{"formula": "Al10NbW", "sg": "P312", "case": "under uniaxial strain of -3% in the [0001] direction, other dimensions fixed", "xc": "vdW-DF", "remark": "doubtful", "DOS within ~0.4 eV of EF [states/eV per atom]": 0.291}
{"formula": "Bi2O2Se", "sg": "I4/mmm", "case": "+0.8% isotropic strain within the (110) plane", "xc": "GGA-PBEsol", "ε⊥ (normal to the (110) plane) [%]": -0.448}
{"formula": "VZr3O8", "sg": "Pm-3m", "case": "external pressure of 4 GPa", "xc": "DFT-LDA", "computed E_gap [eV]": 0.00}
{"formula": "NiNbS4", "sg": "P-6m2", "case": "+2.4% biaxial strain in the (0001) plane, other dimensions held", "xc": "PBE+D3(BJ)", "average nearest-neighbor distance [Å]": 2.345, "distance from nickel to the closest atom in its first coordination shell [Å]": 2.263, "distance from nickel to the furthest atom in its first coordination sphere [Å]": 2.263}
{"formula": "MoV2Ba3O9", "sg": "P1", "xc": "r2SCAN meta-GGA", "computed E_CBM − E_VBM over the mesh k-points only (may exceed the true Eg, taken as 0 if below 0.1 eV) [eV]": 0.00}
{"formula": "Zr2SrBaO6", "sg": "Pmm2", "xc": "GGA-PBEsol", "remark": "doubtful: it includes the strain energy of another functional's geometry", "enthalpy of formation [eV/atom]": -3.39}
{"formula": "ZrWGe2Si2", "sg": "C2", "case": "on the lattice of TiWGe2Si2", "xc": "rSCAN", "DOS within ~0.2 eV of EF [states/eV per atom]": 0.253}
{"formula": "GaInSSe", "sg": "P3m1", "case": "+4.5% isotropic strain within the (0001) plane", "xc": "PET-OMat-S+D3(BJ) (machine-learned potential)", "atomic volume [Å³/atom]": 26.9}
{"formula": "TiWHf2O8", "sg": "Cmm2", "case": "uniaxial strain ε = -3.6% along [001]", "xc": "PET-OMat-S (machine-learned potential)", "strain energy per atom [meV atom⁻¹]": 15.24, "stress along the uniaxial loading direction (positive for tension) [GPa]": -11.07}
{"formula": "Sn2AuNi3", "sg": "P-3m1", "xc": "GGA-PBE", "calculated density [g/cm³]": 11.03, "average nearest-neighbor distance [Å]": 2.626, "cell parameter a [Å]": 4.389, "unit cell dimension c [Å]": 5.509, "mean Sn-site bond distance (CN = 14) [Å]": 2.914}
{"formula": "CsKMoF6", "sg": "F-43m", "xc": "GGA-PBE", "DOS within ~0.2 eV of EF [states/eV per atom]": 0.819, "electron spin polarization in an energy window around EF [%]": 100, "maximum site-projected spin moment [Bohr magnetons]": 1.290}
{"formula": "CsCl-type CsI", "measured": "electronic permittivity 3 (table mostly at 300 K)", "xc": "GGA-PBEsol", "average electronic part of the relative permittivity": 3.490}
{"formula": "GaAlPAs", "sg": "P3m1", "case": "-1% biaxial strain in the (0001) plane", "xc": "GW (G₀W₀@PBE)", "computed min. direct gap [eV]": 2.128}
{"formula": "Ni3Pd3Rb4S8", "sg": "C2", "case": "+1% isotropic strain within the (001) plane", "xc": "r2SCAN+rVV10", "computed min. direct gap [eV]": 1.213}
{"formula": "ReMoSe4", "sg": "Cm", "case": "same cell size and shape as MoReTe4", "xc": "optB88-vdW", "remark": "doubtful: it relaxed to a cell whose proportions differ from the given one's by over 8%", "DOS within ~0.2 eV of EF [states/eV per atom]": 0.435}
{"formula": "ScInSTe2", "case": "ultrathin sheet, biaxial in-plane strain ε = -2%", "xc": "HSE06 hybrid DFT", "computed E_gap [eV]": 0.62}
{"formula": "w-AlN", "measured": "electronic permittivity 4.6", "xc": "DFT-LDA", "lowest optical phonon frequency at Γ (imaginary shown as negative) [cm-1]": 238.2, "average electronic part of the relative permittivity": 4.495}
{"formula": "Ruddlesden-Popper Sr2SnO4", "sg": "I4/mmm", "case": "-1.5% biaxial strain in the (001) plane", "xc": "rigid-ion Morse (force field)", "strain energy per atom [meV atom⁻¹]": 5.142, "mean biaxial stress (tension positive) [GPa]": -3.789}
{"formula": "Sn3CuO4", "sg": "Pmm2", "case": "external pressure of 4.5 GPa", "xc": "r2SCAN meta-GGA", "computed E_gap [eV]": 0.00}
{"formula": "BaPbNb2O6", "sg": "P4/mmm", "xc": "GGA-PBEsol", "calculated density [g/cm³]": 7.805, "average nearest-neighbor distance [Å]": 2.194, "cell parameter a [Å]": 4.052, "unit cell dimension c [Å]": 8.116, "mean Nb-site bond distance (CN = 6) [Å]": 2.027}
{"formula": "BC8 Ge", "case": "external pressure of 3 GPa", "measured": "Ge (Fd-3m) at ambient pressure: volume 22.64 Å³/atom (298 K, diffraction)", "xc": "GFN1-xTB (tight binding)", "atomic volume [Å³/atom]": 21.6}
{"formula": "KCuTiN2", "sg": "P-4m2", "case": "+1% biaxial strain in the (001) plane", "xc": "GGA-PBEsol", "conduction-band effective mass [m_e]": 0.45}
{"formula": "rutile TiO2", "case": "under uniaxial strain of +2% in the [100] direction, other dimensions fixed", "measured": "unstrained TiO2 (rutile, P42/mnm): highest zone-centre phonon 826 cm⁻¹ (single crystal, B2g mode)", "xc": "GGA-PBEsol", "remark": "without LO-TO splitting", "top zone-centre optical mode [cm-1]": 769}
{"formula": "PtNi", "sg": "R-3m", "xc": "MACE-MPA-0 (machine-learned potential)", "atomic volume [Å³/atom]": 13.6}
{"formula": "ZrSiO4", "sg": "P2", "xc": "GGA-PBEsol", "mean Zr-site bond distance (CN = 4) [Å]": 1.960}
{"formula": "VNbTa2O10", "sg": "Pm", "case": "uniaxial strain ε = +2% along [100]", "xc": "r2SCAN meta-GGA", "distance from vanadium to the furthest atom in its first coordination sphere [Å]": 2.030, "mean lateral strain ε_lat [%]": -0.346}
{"formula": "W2NbZrN4", "sg": "Pmm2", "xc": "PET-OMat-S (machine-learned potential)", "G_Hill [GPa]": 168.7, "Hill-averaged Young's modulus [GPa]": 432.5, "Poisson's ratio νH in the Hill approximation": 0.282, "longitudinal sound velocity vl (polycrystalline) [km/s]": 6.890, "S-wave velocity of the polycrystalline material [km/s]": 3.797, "Debye temperature ΘD from the average sound velocity [K]": 570.3}
{"formula": "SnC", "sg": "P6_3mc", "xc": "GGA-PBEsol", "atomic volume [Å³/atom]": 15.9}
{"formula": "Ba2AuSbS4", "sg": "Pmmm", "xc": "r2SCAN+D3(BJ)", "atomic volume [Å³/atom]": 28.2}
{"formula": "NbMoN2", "sg": "P-6m2", "xc": "MACE-MPA-0 (machine-learned potential)", "elastic tensor component C44 [GPa]": 154.9, "Poisson's ratio νH in the Hill approximation": 0.320, "longitudinal sound velocity vl (polycrystalline) [km/s]": 7.846, "S-wave velocity of the polycrystalline material [km/s]": 4.039, "Debye temperature ΘD from the average sound velocity [K]": 613.7}
{"formula": "MoTe2", "case": "ultrathin sheet, -1% in-plane uniaxial strain perpendicular to the shortest lattice vector", "xc": "GGA-PBE", "vacuum work function [eV]": 4.52}
{"formula": "Zn2Cd2SeSTe2", "sg": "P3m1", "xc": "GGA-PBEsol", "conduction-band effective mass [m_e]": 0.09}